Computed values

r²SCAN predicts that LiSiON in Pca21 has a volume of 9.8 Å3/atom. GGA-PBE gives GdCrAlB6 in Imm2 a volume of 9.5 Å3/atom. GGA-PBEsol gives GaOs2O6 in P4_2/mnm a volume of 10.4 Å3/atom. r2SCAN+U predicts that La3BiFe4O12 in Pm has a volume of 12.2 Å3/atom. r²SCAN gives KIn(CN2)2 in C2/c a volume of 14.8 Å3/atom. r2SCAN+rVV10 predicts that half-Heusler HfPtPb in F-43m has a volume of 21.9 Å3/atom. r²SCAN gives ordered RuAs0.5P1.5 in Pm a volume of 15.1 Å3/atom. r²SCAN predicts that Sc2VGaC2 in P-6m2 has a volume of 13.9 Å3/atom. r²SCAN predicts that Pd2Au7P in Amm2 (no spin) has a volume of 16.9 Å3/atom. r²SCAN predicts that ThPaPt2P2 in P-6m2 has a volume of 19.7 Å3/atom. GGA-PBE predicts that GdPt3 in Pm-3m has a volume of 17.8 Å3/atom. In experiments on it, the volume is 17.12 Å³/atom (diffraction). r²SCAN gives sodium monoxide in I4/mmm a volume of 13.8 Å3/atom. Experiment gives Na2O (Fm-3m) a volume of 14.25 Å³/atom (diffraction). GGA-PBE gives CsAuS in Cmcm a volume of 36.4 Å3/atom. HSE predicts that double perovskite barium yttrium niobate has a volume of 15.0 Å3/atom. In experiments on Ba2YNbO6 (Fm-3m), the volume is 14.99 Å³/atom (diffraction). r2SCAN+rVV10 predicts that Hg2TeI in C2/c has a volume of 34.8 Å3/atom. r²SCAN gives cerous bromide in P6_3/m a volume of 31.1 Å3/atom. r²SCAN gives titanium(IV) oxide in Pbcn a volume of 10.3 Å3/atom. When TiO2 (P42/mnm) is measured, the volume is 10.39 Å³/atom (300 K, diffraction). r2SCAN+D4 predicts that La2TeI2 in R-3m has a volume of 39.3 Å3/atom. GGA-PBE predicts that KCaH3 in Pnma has a volume of 17.8 Å3/atom. r2SCAN+D4 predicts that antimony trichloride difluoride in I4 has a volume of 24.7 Å3/atom. In experiments on it, the volume is 24.89 Å³/atom (diffraction). r²SCAN gives NaAlSi2O6 in P-4 a volume of 14.2 Å3/atom. Experiment gives NaAlSi2O6 (C2/c) a volume of 10.04 Å³/atom (204 K, diffraction). r²SCAN predicts that 2H-zinc monosulfide has a volume of 19.6 Å3/atom. Experiment gives ZnS (P63mc) a volume of 19.81 Å³/atom (diffraction). GGA-PBE predicts that Mn6Pt2N in P4/mmm has a volume of 12.8 Å3/atom. r²SCAN predicts that LuThPt2 in C2/m has a volume of 22.7 Å3/atom. r²SCAN gives SrPbFe4O8 in P31m a volume of 14.7 Å3/atom. r²SCAN gives half-Heusler LuPtBi a volume of 24.2 Å3/atom. r²SCAN gives MnFeS2 in Pccm a volume of 20.5 Å3/atom. GGA-PBE gives vaterite calcium carbonate (Ama2 model) a volume of 12.8 Å3/atom. As measured, CaCO3 (Ama2) has a volume of 12.22 Å³/atom (diffraction). r²SCAN predicts that LiFe3O6 in R3 has a volume of 9.4 Å3/atom. GGA-PBE predicts that DyAuIn in P-62m has a volume of 23.1 Å3/atom. In the lab, it shows a volume of 22.18 Å³/atom (diffraction). r²SCAN gives PbCu2O4 in I4_1/a a volume of 10.9 Å3/atom. r²SCAN gives Mo2RuSb7 in I4/mmm a volume of 21.7 Å3/atom.